Q: What does DFT-LDA give for Y$_{3}$NiAlS$_{7}$ in #173 (spins ferromagnetic)?
A: The net spin moment is 0.17 μ_B/atom.

Task: estimate the GGA-PBE result for antiperovskite Fe$_{2}$Ni$_{2}$N in #123 (-1.2% biaxial strain in the (001) plane).
Answer: net spin moment 1.26 μ_B/atom

Task: estimate the optB88-vdW result for SrVSb$_{2}$ in #139 (remark: not the ground state).
Answer: net spin moment 0.13 μ_B/atom

Q: What does r²SCAN give for Co2CrSi in Fm-3m?
A: The net spin moment is 1.00 μ_B/atom.

Q: What does GGA-PBE give for MnGa$_{2}$SiO$_{6}$ in #187 (on the lattice of MnGa2GeO6)?
A: The net spin moment is 0.46 μ_B/atom.

Task: estimate the GGA-PBE result for Cr$_{5}$Cu$_{4}$Ge$_{4}$ in #87.
Answer: net spin moment 0.58 μ_B/atom

Q: What does GGA-PBE give for TiVF$_{6}$Cl$_{2}$ in #225 (remark: doubtful)?
A: The net spin moment is 0.10 μ_B/atom.

Task: estimate the GGA-PBE result for RhCu in #187.
Answer: net spin moment 0.15 μ_B/atom

Q: What does GGA-PBE give for Fe2CoPt2Ni3 in Pmm2?
A: The net spin moment is 1.29 μ_B/atom.

Q: What does PBE+U give for SrTlMn2F7 in Imma?
A: The net spin moment is 0.00 μ_B/atom.

Task: estimate the GGA-PBEsol result for Cu$_{5}$FeSe$_{6}$ in #156 (+1.5% biaxial strain in the (0001) plane).
Answer: net spin moment 0.20 μ_B/atom

Task: estimate the r2SCAN+D3(BJ) result for GdN in Fm-3m (-0.5% biaxial strain in the (110) plane).
Answer: net spin moment 3.50 μ_B/atom
As measured, unstrained GdN (Fm-3m) has a saturation moment per atom of 3.3 μB (0 K).

Task: estimate the GGA-PBE result for Pb$_{2}$TiRuO$_{6}$ in #225 (on the lattice of Ba2TiRuO6).
Answer: net spin moment 0.20 μ_B/atom

Task: estimate the r²SCAN result for CuZnO$_{2}$ in #156.
Answer: net spin moment 0.25 μ_B/atom

Q: What does GGA-PBE give for Pb₂RuSnO₆ in Pmm2, orthorhombic?
A: The net spin moment is 0.18 μ_B/atom.

Q: What does PBE+U give for HfVO$_{4}$ in #65?
A: The net spin moment is 0.17 μ_B/atom.

Task: estimate the r²SCAN result for Mn$_{2}$Ga$_{4}$O$_{9}$ in #55.
Answer: net spin moment 0.53 μ_B/atom

Task: estimate the GGA-PBE result for Cu$_{2}$ZnSnO$_{4}$ in #164 (remark: doubtful: the smearing may have much effect on the result).
Answer: net spin moment 0.00 μ_B/atom

Q: What does DFT-LDA give for Fe$_{3}$Co in #65?
A: The net spin moment is 1.97 μ_B/atom.
In the lab, Fe3Co (phase not stated) shows a saturation moment per atom of 2.5 μB (approximate peak value of Fe-Co alloys near this composition).

Task: estimate the PW91 result for Nb2Mo4Co7 in R3m.
Answer: net spin moment 0.11 μ_B/atom

Q: What does GGA-PBEsol give for Y2Mn2O7 in Fd-3m (-0.75% uniaxial strain along [001])?
A: The net spin moment is 0.55 μ_B/atom.
In the lab, unstrained Y2Mn2O7 (Fd-3m) shows a saturation moment per atom of 0.4818 μB (powder, 5 K, magnetization versus field).

Task: estimate the rSCAN result for IrCoAl$_{2}$ in #123 (+2% uniaxial strain along [110], other dimensions held).
Answer: net spin moment 0.09 μ_B/atom

Task: estimate the DFT-LDA result for a 2D slab of MnFeBr$_{4}$.
Answer: net spin moment 1.50 μ_B/atom

Task: estimate the HSEsol result for Pb2HfRuO6 in P4/mmm (remark: doubtful).
Answer: net spin moment 0.21 μ_B/atom